NbCoAl2 [I-4m2]
functional: PBEsol
density: 6.037 g/cm³
mean distance to the nearest neighbour: 2.692 Å
lattice constant a: 3.806 Å
lattice constant c: 7.814 Å
mean distance from the Co site to its 12 nearest neighbours: 2.715 Å

tetragonal scheelite VBiO4, starting from the I41/a structure
functional: PBE
remark: without LO-TO splitting
highest zone-center phonon: 789 cm-1
measured: VBiO4 (monoclinic fergusonite-type (scheelite-derived), C2/c): highest zone-centre phonon 830 cm⁻¹ (single crystal, 300 K, Raman spectroscopy)

delafossite CuRhO2 [R-3m], +1.5% shear strain between [0001] and [1-100]
functional: PBEsol
lowest optical phonon at the zone centre (negative if imaginary): 135.5 cm⁻¹

Al3CoIr2 [C2/m], +2.4% strain along [010], no Poisson relaxation
functional: r2SCAN
magnetic moment: 0.11 μB/atom

AuPd6Mg [P4/mmm], under biaxial strain of +4.5% in the (110) plane
functional: EAM (force field)
energy relative to the unstrained cell: 36.94 meV/atom
mean in-plane stress, positive in tension: 8.150 GPa

rutile ZnF2 [P42/mnm]
functional: PBE+U
calculated band gap: 4.46 eV
measured: band gap 7.0 eV

SnZrBa2O6 [P4/mmm]
functional: PBE
electron effective mass: 0.30 m_e

MoWGe2Si2 [Cm], under biaxial strain of -1.2% in the (010) plane
functional: r2SCAN
longest distance from Si to its first shell of neighbours: 2.695 Å
strain normal to the (010) plane: 0.625 %